a learned potential, on a structure that the potential relaxed and DFT didn't gives ordered Cs0.5Na0.5Sn in #142 a mean atomic volume of the structure optimised with a machine-learned potential and not with DFT of 38.15 Å^3/atom, a MLFF formation energy E_form of the MLFF-optimised structure without DFT re-optimisation of -0.205 eV/atom and a MLP-predicted formation energy with respect to competing phases for a structure relaxed by the MLP only, without DFT of 119 meV/atom.
r2SCAN predicts that Hf2Ni2Hg in #65 has a volumetric mass density of 13.23 g/cc, an energy relative to competing phases of -4 meV/atom, a cohesive energy per atom of 4.90 eV/atom and a density of states at the Fermi level of 0.59 per eV per atom.
HSE06 predicts that LiMnO4 in #63 has a calculated band gap of 2.64 eV.
r2SCAN predicts that ScNiSi3 in #65 has a G of 88 GPa and an elastic modulus of 216 GPa.
PET-MAD, harmonic, on a structure that the potential relaxed and DFT didn't gives PbTaO4 in #15 a minimum optical mode frequency at Γ from a machine-learning force field (MLFF, imaginary modes negative) of 45 cm^-1, an ω_max(Γ) (MLIP, no LO-TO splitting) of 878 cm^-1, a lowest vibrational wavenumber among modes that double the unit cell (machine-learned force field, negative when imaginary) of 28 cm^-1, an imaginary soft-mode frequency from an ML potential (most negative value, 0 if none) of 0 cm^-1, a highest phonon frequency from a machine-learned interatomic potential of 890 cm^-1 and a MLIP-predicted mean phonon wavenumber of 328 cm^-1.
r2SCAN predicts that Co12Zn4C3 in #123 has an enthalpy of formation of 0.11 eV/atom.
mBJ gives Cs2CdSn in Cmcm a calculated Tran–Blaha modified Becke–Johnson (TB-mBJ) electronic band gap of 0.64 eV.
r2SCAN+U gives SrMn2O4 in P21/m a calculated band gap of 2.02 eV.
HSEsol gives TlLaSe2 in #141 a net magnetic moment μ of 0.00 μB/atom.
PBE predicts that LuIrC in #198 has an enthalpy of formation of -0.41 eV/atom.
r2SCAN predicts that B2O3 in P61 has an enthalpy of formation of -2.46 eV/atom. Experimentally, B2O3 (phase not stated) has a formation enthalpy of -1263.6 kJ/mol (298 K).
r2SCAN+rVV10 predicts that CsI·2H2O in #99 has a net magnetic moment μ of 0.00 μB/atom.
r2SCAN predicts that Ce2FeGa6 in #225 has an atomic volume of 19.3 Å^3/atom.
r2SCAN gives GdHg3 in #221 a G of 21 GPa and an elastic modulus of 56 GPa.
r2SCAN+rVV10 predicts that CuPd2Br2Cl4 in P-1 has a volumetric mass density of 4.38 g/cc, an energy relative to competing phases of 29 meV/atom and a cohesive energy per atom of 2.97 eV/atom.
r2SCAN+rVV10 gives monoclinic Li2CO3 a bulk modulus of 60 GPa. When it is measured, the bulk modulus is 31.5 GPa (powder, high-pressure neutron diffraction).